Calculated properties

r²SCAN gives 1T-PdTe2 (-1% isotropic strain within the (0001) plane) an average DOS within approximately ±0.2 eV of the Fermi level of 0.473 states/eV per atom.

LDA gives I3Li2 in No. 167 (external pressure of 8 GPa) an average DOS within approximately ±0.2 eV of the Fermi level of 0.453 states/eV per atom.

WC predicts that Sn in Pm-3m has an average DOS within approximately ±0.2 eV of the Fermi level of 0.588 states/eV per atom and a mean carrier speed at the Fermi energy of 13.32 10⁵ m/s.

WC gives Co6TaTi in No. 123 (+1.5% isotropic strain within the (100) plane) an average DOS within approximately ±0.2 eV of the Fermi level of 1.159 states/eV per atom, a spin polarisation near the Fermi level of -58.18 % and a largest local magnetic moment (spin contribution) of 1.045 Bohr magnetons.

PBEsol predicts that B20 MnSi (-0.8% isotropic strain within the (001) plane) has an average DOS within approximately ±0.2 eV of the Fermi level of 0.701 states/eV per atom, a spin polarisation near the Fermi level of -32.13 %, a largest local magnetic moment (spin contribution) of 0.905 Bohr magnetons, an E(ε) − E(0) of 2.250 meV/atom and a half-trace of the in-plane stress tensor (compression negative) of -3.817 GPa. Experimentally, unstrained MnSi (cubic B20, P213) has an ordered moment of 0.4 μB (for Mn, 0 K).

LDA gives FeCoNi2B2 in Fmm2 (+0.75% shear strain between [100] and [010]) an average DOS within approximately ±0.2 eV of the Fermi level of 0.874 states/eV per atom, a spin polarisation near the Fermi level of -40.51 % and a largest local magnetic moment (spin contribution) of 2.224 Bohr magnetons.

PBEsol gives CoNbRu in No. 74 (+2% isotropic strain within the (100) plane) an average DOS within approximately ±0.2 eV of the Fermi level of 1.416 states/eV per atom, an E(ε) − E(0) of 14.78 meV/atom and a half-trace of the in-plane stress tensor (compression negative) of 8.234 GPa.

PBEsol predicts that Cl4K2Pd in No. 139 (remark: doubtful) has an average DOS within approximately ±0.2 eV of the Fermi level of 0.189 states/eV per atom.

PBEsol gives TiNbCu4Al2 in P4/mmm an average DOS within approximately ±0.2 eV of the Fermi level of 0.495 states/eV per atom.

optB88-vdW gives PdS2 in No. 194 (remark: doubtful) an average DOS within approximately ±0.2 eV of the Fermi level of 0.310 states/eV per atom.

PBEsol gives CHf4N4Zr in No. 160 an average DOS within approximately ±0.2 eV of the Fermi level of 0.309 states/eV per atom.

LDA gives Ga2Se2Te in No. 166 an average DOS within approximately ±0.2 eV of the Fermi level of 0.307 states/eV per atom, a G_VRH of 20.38 GPa, an isotropic Young's modulus in the Voigt–Reuss–Hill (VRH) scheme of 53.78 GPa, an elastic constant C11 of 117.8 GPa, an elastic constant C12 of 45.98 GPa and an elastic constant C13 of 34.46 GPa.

LDA gives ordered Hf0.25Ti0.75 in No. 47 an average DOS within approximately ±0.2 eV of the Fermi level of 1.720 states/eV per atom and a mean carrier speed at the Fermi energy of 2.715 10⁵ m/s.

WC gives IrLa2Pd3Si4 in No. 99 (in the La2Pd3IrGe4 lattice) an average DOS within approximately ±0.2 eV of the Fermi level of 0.582 states/eV per atom.

PBE predicts that ordered FeSe0.5Te0.5 in No. 59 (-2.4% uniaxial deformation along [001]) has an average DOS within approximately ±0.2 eV of the Fermi level of 0.967 states/eV per atom, a spin polarisation near the Fermi level of -17.01 % and a largest local magnetic moment (spin contribution) of 1.500 Bohr magnetons.

SCAN gives BaS6SnTi2 in No. 123 (remark: doubtful) an average DOS within approximately ±0.2 eV of the Fermi level of 0.181 states/eV per atom.